- Ta4Ga3Al (No. 25): MS-B86bl V/N 16.3 Å^3/atom
- Ge2H4O2SSe (No. 7), at p = 4 GPa: rVV10 V/N 12.9 Å^3/atom
- In2Ga3Al3As8 (No. 156), P3m1 ordering, 40% unlike pairs: DFT (r2SCAN) V/N 24.2 Å^3/atom
- Ga3Al3N5Sb (No. 25): DFT (r2SCAN) V/N 14.1 Å^3/atom
- C4H20B4Cl2N2O6 (No. 2), at p = 3 GPa: r2SCAN+D3(BJ) V/N 7.9 Å^3/atom
- CaScSb2 (I4/mmm), +3.6% biaxial strain in the (001) plane: PET-OMat-S (machine-learned potential) V/N 30.2 Å^3/atom
- Gd3Pb7 (Cmmm): HSEsol V/N 27.7 Å^3/atom
- CsSiH (No. 11): DFT-PBEsol V/N 25.5 Å^3/atom
- Zr2PtS6 (No. 162), +1% equibiaxial strain in (0001): DFT (LDA) V/N 20.7 Å^3/atom
- Ba6SnO8 (No. 225), -1.5% equibiaxial strain in (001): DFT-PBEsol V/N 20.3 Å^3/atom
- Ge4SeTe3 (No. 6): DFT (LDA) V/N 24.5 Å^3/atom
- RbIn2TiCl6 (No. 146): DFT-PBEsol V/N 30.4 Å^3/atom
- U2NBiSe2 (No. 115): DFT (r2SCAN) V/N 22.8 Å^3/atom
- Mg4TiAg5 (No. 123): PET-OMat-S (machine-learned potential) (remark: doubtful: it relaxed to a cell whose proportions differ from the given one's by over 8%) V/N 18.3 Å^3/atom
- CrCl3 (Pm-3m): DFT-PBEsol (remark: not the ground state) V/N 25.2 Å^3/atom; vs experimental value: CrCl3 (P3212): volume = 22.60 Å³/atom (diffraction)
- In2STe2 (No. 10): BEEF-vdW V/N 30.9 Å^3/atom
- VWB4 (No. 51): DFT-PBEsol V/N 8.2 Å^3/atom
- Cu2Zn2SSe3 (No. 65): DFT-PBEsol V/N 16.6 Å^3/atom
- EuCuAs (No. 109): DFT-PBEsol V/N 20.1 Å^3/atom
- MgZn2O3 (No. 164), +1.6% equibiaxial strain in (0001): DFT-PBEsol V/N 9.8 Å^3/atom
- Cd2Pb3SnS6 (No. 156): DFT-PBEsol V/N 23.3 Å^3/atom
- Ba3CaAg4Se2Te2F4 (I4mm), +0.8% biaxial strain in the (001) plane: hybrid DFT (HSE06) V/N 23.1 Å^3/atom
- rutile WO2: DFT (r2SCAN) V/N 11.1 Å^3/atom; vs experimental value: WO2 (P21/c): volume = 11.09 Å³/atom (diffraction)
- C6H6N2O2Te (P-1), at 2 GPa: r2SCAN+D4+SOC V/N 10.2 Å^3/atom